Calculated properties

PBEsol predicts that a substitutional Sb impurity (site 2 of 4) in Te [P2_12_12_1, No. 19] (sublattice concentration 1/32) has a computed maximum gap around the Fermi energy of 0.225 eV and a computed energy gap between occupied and unoccupied states of 0.000 eV. When undoped Te (P3121) is measured, the band gap is 0.34 eV (crystalline Te). r2SCAN predicts that BeP2 [C2/c, No. 15] has a computed maximum gap around the Fermi energy of 1.058 eV and a computed energy gap between occupied and unoccupied states of 1.058 eV. B3PW91 predicts that ordered In0.25Al0.75P0.5As0.5 [P3m1, No. 156] has a computed maximum gap around the Fermi energy of 2.701 eV and a computed energy gap between occupied and unoccupied states of 2.701 eV. HSE06 predicts that a neutral B vacancy (next to 4 P) in Al3B3P4As2 [P3m1, No. 156] (48 atoms per supercell) has a computed maximum gap around the Fermi energy of 0.273 eV and a computed energy gap between occupied and unoccupied states of 0.000 eV. HSE06+D3(BJ) predicts that a neutral Cu vacancy in Cu2TeBr6 [R-3, No. 148] (36 atoms per supercell) has a computed maximum gap around the Fermi energy of 2.022 eV, a computed energy gap between occupied and unoccupied states of 0.150 eV, a total magnetic moment per cell of 1 μB and a maximum atom-resolved spin moment of 0.456 μB. HSE06 predicts that a neutral Zn vacancy (site 2 of 2) in MgZn2S3 [P6_3mc, No. 186] (36 atoms per supercell) (remark: doubtful: the moment doesn't fit the electron count, so bands are partly filled on this k-mesh) has a computed maximum gap around the Fermi energy of 2.946 eV, a computed energy gap between occupied and unoccupied states of 0.000 eV, a total magnetic moment per cell of 1 μB and a maximum atom-resolved spin moment of 0.463 μB. r²SCAN0 predicts that a Bi-on-Te substitution (next to 2 Ba, 1 Ca and 3 Sr) in ordered Ba0.25Sr0.5Ca0.25Te [P2/m, No. 10] (sublattice concentration 1/16) (remark: doubtful) has a computed maximum gap around the Fermi energy of 1.591 eV. vdW-DF3-opt2 gives α-SrSiO3 [C2/c] a computed maximum gap around the Fermi energy of 4.572 eV and a computed energy gap between occupied and unoccupied states of 4.572 eV. DSH predicts that a Sn-on-Ge substitution in kesterite Cu2ZnGeS4 (sublattice concentration 1/4) has a computed maximum gap around the Fermi energy of 2.102 eV and a computed energy gap between occupied and unoccupied states of 2.102 eV. In the lab, undoped Cu2ZnGeS4 (I-4) shows a band gap of 2.25 eV (single crystal, spectroscopic ellipsometry at room temperature). r2SCAN gives Ca4Y7PbO16 [C2, No. 5] (intermediate pair configuration) (remark: doubtful) a computed maximum gap around the Fermi energy of 2.049 eV. DD-RSH-CAM gives a Ti-on-Cd substitution in cadmoselite (CdSe) (Ti doping level: 25%) (remark: doubtful) a computed maximum gap around the Fermi energy of 1.268 eV and a computed energy gap between occupied and unoccupied states of 1.268 eV. When undoped CdSe (P63mc) is measured, the band gap is 1.7 eV (bulk). optB86b-vdW predicts that ordered In0.25Al0.75P0.625As0.375 [P3m1, No. 156] has a computed maximum gap around the Fermi energy of 0.817 eV and a computed energy gap between occupied and unoccupied states of 0.817 eV. HSE06 predicts that Ga4Al2PSb5 [P3m1] has a computed maximum gap around the Fermi energy of 0.439 eV and a computed energy gap between occupied and unoccupied states of 0.439 eV. HSE06 gives a Li-on-Ti substitution in 1T-TiS2 (sublattice concentration 1/9) a computed maximum gap around the Fermi energy of 0.658 eV and a computed energy gap between occupied and unoccupied states of 0.000 eV. When undoped TiS2 (P-3m1) is measured, the band gap is 0.2 eV (approximate, degenerate semiconductor). HSE06 gives chalcopyrite ZnSnP2 [I-42d, No. 122] a computed maximum gap around the Fermi energy of 1.718 eV and a computed energy gap between occupied and unoccupied states of 1.718 eV. As measured, ZnSnP2 (I-42d) has a band gap of 1.68 eV. B3LYP gives tungstenite (WS2) [P6_3/mmc, No. 194] a computed maximum gap around the Fermi energy of 1.988 eV and a computed energy gap between occupied and unoccupied states of 1.988 eV. As measured, WS2 (P63/mmc) has a band gap of 1.35 eV (2H). r2SCAN gives MgZn5S4Se2 [P3m1] a computed maximum gap around the Fermi energy of 2.211 eV and a computed energy gap between occupied and unoccupied states of 2.211 eV. r²SCAN+rVV10 gives a Hg-on-In substitution in Ag2BiInS4 [Pmn2_1, No. 31] (sublattice concentration 1/4) (remark: doubtful: the moment doesn't fit the electron count, so bands are partly filled on this k-mesh) a computed maximum gap around the Fermi energy of 1.348 eV and a computed energy gap between occupied and unoccupied states of 0.000 eV. HSE06 gives a neutral Cl vacancy in ReOCl4 [I4] (30-atom cell) a computed maximum gap around the Fermi energy of 1.539 eV, a computed energy gap between occupied and unoccupied states of 1.539 eV, a total magnetic moment per cell of 6 μB and a maximum atom-resolved spin moment of 0.752 μB. HSE06 gives a Nb-on-Zr substitution (site 1 of 2) in ordered Hf0.25Zr0.75O2 [C222, No. 21] (sublattice concentration 1/12) a computed maximum gap around the Fermi energy of 3.694 eV, a computed energy gap between occupied and unoccupied states of 1.612 eV, a total magnetic moment per cell of 1 μB and a maximum atom-resolved spin moment of 0.573 μB. M05 predicts that a neutral O interstitial in Cs2TeOF4 [Cmcm] (32-atom cell) has a computed maximum gap around the Fermi energy of 6.314 eV and a computed energy gap between occupied and unoccupied states of 6.314 eV. rVV10 gives ordered ZrSnS1.5Se2.5 [P3m1, No. 156] a computed maximum gap around the Fermi energy of 0.359 eV and a computed energy gap between occupied and unoccupied states of 0.359 eV. MN15 predicts that a S-on-Te substitution (site 2 of 5) in Hg5ZnSeTe5 [P1, No. 1] (sublattice concentration 1/15) (remark: doubtful: the k-mesh, or the interpolation on it, may be too coarse) has a computed maximum gap around the Fermi energy of 1.453 eV and a computed energy gap between occupied and unoccupied states of 1.453 eV. LDA predicts that a S-on-P substitution (site 2 of 2) in Al7P4As3 [R3, No. 146] (sublattice concentration 1/12) has a computed maximum gap around the Fermi energy of 1.407 eV and a computed energy gap between occupied and unoccupied states of 0.000 eV.